DFT results

Sr2FeTeO6 (Fm-3m) was studied in PBEsol, where its average volume per atom equals 12.8 Å3/atom.

HfZrTiN3 (Imm2) (-0.8% uniaxial strain along [100]) was studied in PET-OMAD-S (machine-learned potential), where its average volume per atom equals 10.8 Å3/atom.

beta-MnO2 (P4_2/mnm) (+2.25% uniaxial strain parallel to [110]) was studied in PBEsol, where its average volume per atom equals 9.2 Å3/atom. Experiment gives unstrained MnO2 (P42/mnm) a volume of 9.24 Å³/atom (diffraction).

Within PET-MAD-S 1.6 (machine-learned potential), NiCu2 (I4/mmm) (+1.6% biaxial strain in the (001) plane) is found to have an average volume per atom of 11.1 Å3/atom.